Simulation summary

When Sn2O(CN2) (tin(II) oxide carbodiimide) (Pccn, No. 56) is calculated with HSE, the theoretical minimum vertical gap between the valence and conduction bands is 2.35 eV, the theoretical band gap with SOC is 1.99 eV and the theoretical minimum vertical band gap in the presence of SOC is 2.34 eV. We ran HSE on HgBr2 (mercury dibromide) (P-3m1, No. 164) and found that its theoretical minimum vertical gap between the valence and conduction bands is 2.82 eV, its theoretical band gap with SOC is 2.48 eV and its theoretical minimum vertical band gap in the presence of SOC is 2.68 eV. Measurements on HgBr2 (Cmc21) find a band gap of 3.6 eV (diffuse reflectance) and a band gap of 3.3 eV.